Sr₂PbTiO₆ (P4mm, No. 99), strained +1.5% in shear between [110] and [001]; GGA-PBE; mean distance to the nearest neighbour: 2.100 Å; shortest distance from Sr to its first shell of neighbours: 2.518 Å
Mg₂CoO₃F (Pnma, No. 62); PBE+U; net moment: 0.00 μB/atom
ZrSeTe (P3m1, No. 156), at the lattice parameters of PtSeTe; PBE+D3(BJ); mean Fermi velocity: 4.117 10⁵ m/s; Drude plasma energy (mean over directions): 2.577 eV; Drude plasma energy (in the basal plane): 2.827 eV; Drude plasma energy (along c): 1.982 eV; resistivity times mean free path, ρλ (mean over directions): 36.08 10⁻¹⁶ Ω m²; resistivity times mean free path, ρλ (in the basal plane): 30.52 10⁻¹⁶ Ω m²
39R-carborundum, (0001) plane strained biaxially by +1.5%; Tersoff (force field); volume: 10.6 Å³/atom; vs experimental value: unstrained SiC (P3m1): volume = 10.34 Å³/atom (diffraction)
Mo₃ZrS₈ (P6̄m2, No. 187); r2SCAN+D3(BJ); energy of formation: -1.13 eV/atom
KMnH₃ (Pm3̄m, No. 221), spin polarisation off; GGA-PBE (remark: doubtful: it includes the strain energy of another functional's geometry); energy relative to the ferromagnetic start: 1432 meV per Mn atom
NbMoS4 (P2/m), at 1 GPa; DFT-LDA; density of states within about 0.2 eV of the Fermi level: 0.531 states/eV per atom
MoZrN2 (Pnnm), on the lattice of MoRuN2; GGA-PBE; density of states within about 0.2 eV of the Fermi level: 0.383 states/eV per atom
GeSi₄C (P3m1, No. 156); MACE-MPA-0 (machine-learned potential); bulk modulus: 85 GPa
BaFe₂TiO₆ (R3, No. 146); GGA-PBEsol; lattice constant a: 5.296 Å; lattice constant c: 14.20 Å; density: 5.675 g/cm³; mean distance to the nearest neighbour: 2.000 Å
ordered Cd₀.₃₇₅Zn₀.₆₂₅ (Pmm2, No. 25); GGA-PBE; calculated band gap: 0.00 eV
Pd₂Cu₃ (P4/mmm, No. 123), strained +3.38% in shear between [110] and [001]; DFT-LDA; calculated band gap: 0.00 eV
ordered In₀.₂₅Ga₀.₇₅Sb₀.₅As₀.₅ (Amm2, No. 38); PET-OMat-S (machine-learned potential) (remark: without LO-TO splitting); top optical phonon: 219 cm-1
cubic BaCl2 (Fm-3m); r²SCAN; volume: 33.2 Å³/atom; vs experimental value: volume = 32.95 Å³/atom (diffraction)
MgBeSe₄ (P2₁/c, No. 14); PET-OMAD-S (machine-learned potential); volume: 19.2 Å³/atom
zincblende Sn₀.₅Ge₀.₅, external pressure of 6 GPa; GGA-PBE; lattice constant a: 6.001 Å; density: 5.882 g/cm³; mean distance to the nearest neighbour: 2.598 Å; shortest distance from Sn to its first shell of neighbours: 2.598 Å; longest distance from Sn to its first shell of neighbours: 2.598 Å; change in volume: -9.797 %